Simulation summary

## rock-salt silver(I) bromide (space group Fm-3m), on the r2SCAN structure
an optimally tuned hybrid with spin-orbit coupling results
calculated E$_{g}$ (direct): 4.43 eV
experiment: AgBr (phase not stated): smallest direct gap = 4.44 eV (4.2 K, exciton peak plus binding energy, optical absorption)

## orthorhombic gadolinium scandate
PBEsol results
ΔH$_{f}$: -3.60 eV atom⁻¹

## vacancy-ordered double perovskite Rb2SnBr6 (space group Fm-3m)
rVV10 results
ΔH$_{f}$: -1.21 eV atom⁻¹

## Mn5Si3-type pentatitanium trisilicide
rev-vdW-DF2 results
net spin moment: 0.00 μ_B/atom

## ottemannite tin sesquisulfide (space group Pnma)
MS2 results
calculated E$_{gap}$: 0.89 eV
experiment: band gap = 1.09 eV

## fluorite-type lutetium dihydride
HSE06 results
volume: 10.6 Å^3/atom
experiment: volume = 10.62 Å³/atom (diffraction)

## NbFeSb (space group F-43m)
r2SCANh results
θ$_{D}$: 421 K
experiment: Debye temperature = 375 K (polycrystal, calorimetric, C/T vs T² fit below 11 K)

## trigonal Ca-Mg-Bi compound CaMg$_{2}$Bi$_{2}$ (space group P-3m1)
SCAN results
ΔH$_{f}$: -0.63 eV atom⁻¹